Simulation summary

Task: estimate the r2SCAN+rVV10 shifted to the HSE06 gap result for hexagonal CeI₂F (P6₃/mmc, hexagonal).
Answer: refractive index at 589 nm (across c) 1.98 and refractive index at 589 nm (along c) 2.03

Task: estimate the r2SCAN+rVV10 shifted to the HSE06 gap result for monoclinic GaRb₂As₂ (P2₁/c, monoclinic).
Answer: refractive index at 589 nm (at 18° from c) 2.31, refractive index at 589 nm (at 10° from a) 2.95 and refractive index at 589 nm (along b) 3.80

Task: estimate the r2SCAN+rVV10 shifted to the HSE06 gap result for monoclinic AgCl₄F (C2/c, monoclinic).
Answer: refractive index at 589 nm (nearly perpendicular to the ab plane) 1.61, refractive index at 589 nm (along b) 1.95 and refractive index at 589 nm (at 3° from a) 2.12

Q: What does r2SCAN+rVV10 shifted to the HSE06 gap give for orthorhombic BGSe (BaGa₄Se₇) (Pmn2₁, orthorhombic)?
A: The refractive index at 589 nm (along a) is 2.80, the refractive index at 589 nm (along b) is 2.73 and the refractive index at 589 nm (along c) is 2.67.
As measured, BaGa4Se7 (Pc) has a refractive index of 2.4699 (at 1970 nm, middle principal value, 298 K, prism) and a refractive index of 2.5047 (at 1045 nm, middle principal value).

Task: estimate the r2SCAN shifted to the HSE06 gap result for trigonal PuKRbF₆ (P3̄1c, trigonal).
Answer: refractive index at 589 nm (across c) 1.42 and refractive index at 589 nm (along c) 1.39

Task: estimate the r2SCAN shifted to the HSE06 gap result for monoclinic Pd₃Ag₃LiO₈ (C2/m, monoclinic).
Answer: refractive index at 589 nm (at 37° from c) 3.13, refractive index at 589 nm (along b) 3.22 and refractive index at 589 nm (at 10° from a) 3.28

Q: What does r2SCAN+rVV10 shifted to the HSE06 gap give for WTeSe (P-3m1)?
A: The refractive index at 589 nm (across c) is 4.70 and the refractive index at 589 nm (along c) is 3.60.

Q: What does r2SCAN shifted to the HSE06 gap give for monoclinic Sr(IO₃)₂·H₂O (C2/c, monoclinic)?
A: The refractive index at 589 nm (along b) is 1.85, the refractive index at 589 nm (at 23° from a) is 1.89 and the refractive index at 589 nm (at 66° from c) is 1.98.